Co3NiGe4 [Pm] by DFT (r2SCAN) → formation energy -0.2 eV/atom
tetragonal MgPd4Ag4 [I4/mmm] by vdW-DF2 (remark: doubtful: it includes the strain energy of another functional's geometry) → formation energy -0.1 eV/atom
monoclinic TaNbAsBi [Cm] by PET-MAD-S 1.6 (machine-learned potential) → formation energy -0.2 eV/atom
rhombohedral W8SiC3 [R-3m] by DFT (r2SCAN) → density of states within about 0.4 eV of the Fermi level 0.570 states/eV per atom
cubic LaPd4Ag [F-43m] by PBEsol+SOC → density of states within about 0.2 eV of the Fermi level 0.807 states/eV per atom
monoclinic AuPTe [Cm], uniaxial [010] strain of +2.4% by DFT (PBEsol) (remark: doubtful: the k-mesh, or the interpolation on it, may be too coarse) → density of states within about 0.2 eV of the Fermi level 0.301 states/eV per atom
NdZnAl [P-62m] by PET-OMat-S (machine-learned potential) → formation energy -0.4 eV/atom
NbMo6 [R-3m], +2.4% biaxial strain in the (0001) plane, other dimensions held by MACE-MPA-0 (machine-learned potential) → energy relative to the unstrained cell 34.94 meV/atom, mean in-plane stress, positive in tension 13.56 GPa
orthorhombic CaCuO2 [Cmmm], uniaxially strained by +1.5% along [001], zero transverse strain by PBEsol+DMFT → largest lasting moment of a d shell in the paramagnet 0.780 μB, largest instantaneous moment of a d shell 0.915 μB
WMoO6, two-dimensional crystal by hybrid DFT (HSE06) → calculated band gap 2.5 eV
tetragonal BaIrSn [P4/nmm] by PET-MAD-S 1.6 (machine-learned potential) → elastic constant C44 22.26 GPa, Poisson's ratio (Hill average) 0.249, longitudinal speed of sound in a polycrystal 2.713 km/s, transverse speed of sound in a polycrystal 1.568 km/s, elastic Debye temperature 169.4 K
hexagonal Hf4ScGaN2 [P-6m2], uniaxial [1-100] strain of +2% by DFT (r2SCAN) → lattice constant a 3.267 Å, lattice constant c 14.56 Å, density 10.70 g/cm³, mean distance to the nearest neighbour 2.432 Å, shortest distance from Hf to its first shell of neighbours 2.215 Å, longest distance from Hf to its first shell of neighbours 2.304 Å
Fe3Sn [P63/mmc] by DFT (r2SCAN) → net magnetic moment 1.9 μB/atom; vs expt.: saturation moment per atom = 1.7 μB (single crystal, 2 K, SQUID magnetometry)
rhombohedral Co5Al2 [R-3m] by SevenNet-0 (machine-learned potential) (remark: without LO-TO splitting) → highest zone-center phonon frequency 405 cm-1
tetragonal MgLi2PbS4 [I-42m] by DFT (PBEsol) → bulk modulus 39 GPa
tetragonal perovskite potassium manganese fluoride [I4/mcm], uniaxially strained by +3% along [001], zero transverse strain by PBEsol+U (remark: not the ground state) → largest spin moment on one atom 4.682 μB; vs expt.: KMnF3 (Pnma): ordered moment = 4.8 μB (for Mn, give or take 0.2, at 10 K, by neutron diffraction, on a powder)